Computed values

At the r2SCAN meta-GGA level, Al₂₈MgO₄₂ [R-3, no. 148] (ISPIN = 1) shows a V/N of 8.7 Å³/atom.
Experimentally, Rh3La (R-3m) has a volume of 18.06 Å³/atom (diffraction). According to r2SCAN meta-GGA, Rh₃La [Pm-3m, no. 221] has a V/N of 17.4 Å³/atom.
According to r2SCAN meta-GGA, In₃Fe₅Si₂ [Cmcm, no. 63] has a V/N of 15.3 Å³/atom.
According to r2SCAN+rVV10, WLa₆O₁₂ [R-3, no. 148] has a V/N of 15.9 Å³/atom.
At the r2SCAN+rVV10 level, ScKSe₄ [P4/nbm, no. 125] shows a V/N of 24.7 Å³/atom.
According to r2SCAN+rVV10, Sb₂TeS₂ [Pnma, no. 62] has a V/N of 27.6 Å³/atom.
According to r2SCAN+U, Ca2VO4 [P21/c] has a V/N of 13.2 Å³/atom.
According to r2SCAN+rVV10, NaBi5Ta4O18 [Cm] has a V/N of 13.2 Å³/atom.
At the r2SCAN+rVV10 level, GeC₆P₂H₁₈Cl₄ [P2₁/c, no. 14] shows a V/N of 11.0 Å³/atom.
In experiments on NiLi2O2 (Immm), the volume is 9.39 Å³/atom (diffraction). At the r2SCANh level, 1T-NiLi₂O₂ shows a V/N of 8.2 Å³/atom.
At the r2SCAN meta-GGA level, TiHoO₃Cl [C2/m, no. 12] shows a V/N of 14.7 Å³/atom.
At the r2SCAN meta-GGA level, AlAuO₂ [R-3m, no. 166] shows a V/N of 11.1 Å³/atom.